Calculated properties

Measurements on BeAl2O4 (Pnma) find a bulk modulus of 242 GPa.
Task: estimate the B3LYP result for BeAl2O4 (space group Pnma, No. 62).
Answer: incompressibility 228 GPa

In experiments on Mg2Si (Fm-3m), the bulk modulus is 55 GPa (Voigt average from measured stiffnesses).
Q: What does vdW-DF3-opt2 give for Mg2Si (space group Fm-3m, No. 225)?
A: The incompressibility is 55 GPa.

When CuAl2 (I4/mcm) is measured, the bulk modulus is 117 GPa (powder, equation of state fit).
Task: estimate the r²SCANh result for θ-CuAl2 (space group I4/mcm).
Answer: incompressibility 115 GPa

Task: estimate the r²SCAN+D4 result for LuMnO3 (space group P63cm).
Answer: incompressibility 179 GPa

In the lab, KCN (cubic, Fm-3m) shows a bulk modulus of 14.3 GPa (single crystal, 298 K, derived from single-crystal elastic constants).
Q: What does AM05 give for KCN (space group Pmmn)?
A: The incompressibility is 14 GPa.

In experiments on Ru (P63/mmc), the bulk modulus is 314 GPa (single crystal, 295 K).
Q: What does revTPSS give for hcp Ru (space group P63/mmc, No. 194)?
A: The incompressibility is 350 GPa.

Experiment gives Mo (Im-3m) a bulk modulus of 261 GPa (fiber).
Q: What does r²SCAN+D3 give for Mo (space group Im-3m, No. 229)?
A: The incompressibility is 282 GPa.

In experiments on Y3Ga5O12 (Ia-3d), the bulk modulus is 175 GPa (garnet, single crystal, from measured elastic constants, Brillouin scattering).
Q: What does BLYP give for Y3Ga5O12 (space group Ia-3d)?
A: The incompressibility is 144 GPa.

In experiments on Sc (P63/mmc), the bulk modulus is 56.6 GPa (CRC Handbook value).
Q: What does vdW-DF-cx give for hcp Sc (space group P63/mmc)?
A: The incompressibility is 57 GPa.

Task: estimate the vdW-DF3-opt2, Reuss's bound, as under hydrostatic pressure result for Cs2W3O9(TeO3) (space group P63, No. 173).
Answer: incompressibility 50 GPa

Measurements on LaPO4 (P21/c) find a bulk modulus of 99 GPa (monazite).
Q: What does vdW-DF3-opt2 give for monoclinic LaPO4?
A: The incompressibility is 115 GPa.

Experiment gives EuTe (Fm-3m) a bulk modulus of 40 GPa (298 K).
Q: What does LAK give for rock-salt EuTe (space group Fm-3m)?
A: The incompressibility is 35 GPa.

Experimentally, TbN (Fm-3m) has a bulk modulus of 176 GPa (high-pressure X-ray powder diffraction to 43 GPa).
Task: estimate the SCAN result for NaCl-type TbN.
Answer: incompressibility 178 GPa

Experimentally, Be2SiO4 (R-3) has a bulk modulus of 201 GPa (high-pressure X-ray diffraction).
Task: estimate the B3LYP result for phenacite (Be2SiO4).
Answer: incompressibility 185 GPa

Experiment gives Tc (P63/mmc) a bulk modulus of 281 GPa (hcp, polycrystal, 298 K).
Task: estimate the rVV10 result for hcp Tc (space group P63/mmc, No. 194).
Answer: incompressibility 287 GPa

Experimentally, MnF2 (P42/mnm) has a bulk modulus of 88.3 GPa (single crystal, Voigt-Reuss-Hill average of measured single-crystal constants).
Task: estimate the rVV10 result for rutile MnF2.
Answer: incompressibility 92 GPa

When Bi2Se3 (R-3m) is measured, the bulk modulus is 32.9 GPa (powder, equation-of-state fit).
Q: What does vdW-DF2 give for rhombohedral Bi2Se3 (space group R-3m)?
A: The incompressibility is 26 GPa.

Experimentally, Ta4AlC3 (P63/mmc) has a bulk modulus of 260 GPa.
Task: estimate the HSEsol result for Ta4AlC3 MAX phase.
Answer: incompressibility 267 GPa

In experiments on PbSe (Fm-3m), the bulk modulus is 48.5 GPa.
Task: estimate the PBE0 result for rock-salt PbSe (space group Fm-3m).
Answer: incompressibility 52 GPa

Task: estimate the r²SCANh result for chalcopyrite CdSnAs2 (space group I-42d).
Answer: incompressibility 57 GPa

Experiment gives CeSn3 (Pm-3m) a bulk modulus of 54 GPa.
Task: estimate the r²SCAN, Reuss's bound at 300 K result for CeSn3 (space group Pm-3m, No. 221).
Answer: incompressibility 54 GPa

As measured, LaTe (Fm-3m) has a bulk modulus of 60.6 GPa.
Task: estimate the MS2 result for NaCl-type LaTe.
Answer: incompressibility 60 GPa

Measurements on PbCrO4 (P21/c) find a bulk modulus of 57 GPa (powder, 295 K, X-ray diffraction in a diamond cell).
Task: estimate the B3LYP, Reuss's bound, as under hydrostatic pressure result for PbCrO4 (space group P21/c).
Answer: incompressibility 23 GPa

In the lab, ZnO (P63mc) shows a bulk modulus of 143.6 GPa (ultrasonics).
Q: What does SCAN give for wurtzite ZnO (space group P63mc, No. 186)?
A: The incompressibility is 155 GPa.